{"formula": "Al2NP", "sg": "P3m1", "xc": "PBE", "average volume per atom [Å^3/atom]": 15.3}
{"formula": "ordered Cd0.5Zn0.5Se0.5Te0.5", "sg": "R3m", "xc": "PBE+D3(BJ)", "average volume per atom [Å^3/atom]": 28.6}
{"formula": "ordered TaW0.5Mo0.5S4", "sg": "Cm", "case": "under biaxial strain of +0.8% in the (001) plane", "xc": "PBE+D3(BJ)", "average volume per atom [Å^3/atom]": 18.3}
{"formula": "BaSrTi2O6", "sg": "Fm-3m", "xc": "PBE+U", "average volume per atom [Å^3/atom]": 12.7}
{"formula": "ordered Ga0.8Al0.2P0.4As0.6", "sg": "R3m", "case": "under biaxial strain of -1% in the (0001) plane", "xc": "GFN1-xTB (tight binding)", "average volume per atom [Å^3/atom]": 22.7}
{"formula": "SnSi2O6", "sg": "C2", "case": "+0.75% biaxial strain in the (001) plane", "xc": "PET-OMAD-S (machine-learned potential)", "average volume per atom [Å^3/atom]": 14.3}
{"formula": "Cd2ZnTe3 (cadmium zinc telluride)", "sg": "Cm", "xc": "PET-MAD-S 1.6 (machine-learned potential)", "average volume per atom [Å^3/atom]": 32.9}
{"formula": "intermetallic LuMo2Fe10", "sg": "Immm", "xc": "PBE", "average volume per atom [Å^3/atom]": 13.1}
{"formula": "CuGaW2O8 (copper gallium tungsten oxide)", "sg": "C2/c", "case": "under biaxial strain of +1% in the (100) plane", "xc": "PET-MAD-S 1.6 (machine-learned potential)", "average volume per atom [Å^3/atom]": 10.8}
{"formula": "ordered GaSe0.5S0.5", "sg": "P-6m2", "case": "under biaxial strain of -1.5% in the (0001) plane", "xc": "PBE+D3(BJ)", "average volume per atom [Å^3/atom]": 22.4}
{"formula": "intermetallic TiWAl", "sg": "P-6m2", "xc": "rev-vdW-DF2", "average volume per atom [Å^3/atom]": 15.8}
{"formula": "ScLuO3 (scandium lutetium oxide)", "sg": "R-3c", "xc": "SevenNet-l3i5+D3(BJ) (machine-learned potential)", "average volume per atom [Å^3/atom]": 13.1}
{"formula": "CaH2 (calcium hydride)", "sg": "Fm-3m", "case": "at 3 gigapascals", "xc": "PET-OMat-S+D3(BJ) (machine-learned potential)", "average volume per atom [Å^3/atom]": 12.1, "measured": "CaH2 (Pnma) at ambient pressure: volume 12.25 Å³/atom (150 K, diffraction)"}
{"formula": "Al4SnSiO10", "sg": "Amm2", "xc": "LDA", "average volume per atom [Å^3/atom]": 9.9}
{"formula": "Pt3Cu", "sg": "Pmmm", "xc": "PBE", "average volume per atom [Å^3/atom]": 14.8}
{"formula": "Cs2AuInBr6 (cesium gold indium bromide)", "sg": "Pmn2_1", "xc": "MACE-MPA-0 (machine-learned potential)", "average volume per atom [Å^3/atom]": 37.6}
{"formula": "hcp Ni", "sg": "P63/mmc", "xc": "PBE", "average volume per atom [Å^3/atom]": 10.9, "measured": "Ni (Fm-3m): volume 10.94 Å³/atom (293 K, diffraction)"}
{"formula": "ordered Cd0.5Zn0.5Te", "sg": "P-4m2", "xc": "PBEsol", "average volume per atom [Å^3/atom]": 31.0}
{"formula": "TiWN (titanium tungsten nitride)", "sg": "P3m1", "xc": "PBE", "average volume per atom [Å^3/atom]": 12.3}
{"formula": "AuInI4 (gold indium iodide)", "sg": "C2/m", "xc": "PBE+D3(BJ)", "average volume per atom [Å^3/atom]": 34.9}
{"formula": "Be2C", "sg": "Fm-3m", "case": "+0.8% biaxial strain in the (110) plane", "xc": "LDA", "average volume per atom [Å^3/atom]": 6.6, "measured": "unstrained Be2C (Fm-3m): volume 6.77 Å³/atom (diffraction)"}
{"formula": "Mg2FeH6 (magnesium iron hydride)", "sg": "Fm-3m", "xc": "MACE-MPA-0 (machine-learned potential)", "average volume per atom [Å^3/atom]": 7.2, "measured": "volume 7.38 Å³/atom (diffraction)"}
{"formula": "InGaS3 (indium gallium sulfide)", "sg": "R3c", "case": "under biaxial strain of -3% in the (0001) plane", "xc": "SevenNet-l3i5+D3(BJ) (machine-learned potential)", "average volume per atom [Å^3/atom]": 19.6}
{"formula": "SrAl2ZrO6", "sg": "Imm2", "xc": "PBEsol", "average volume per atom [Å^3/atom]": 10.3}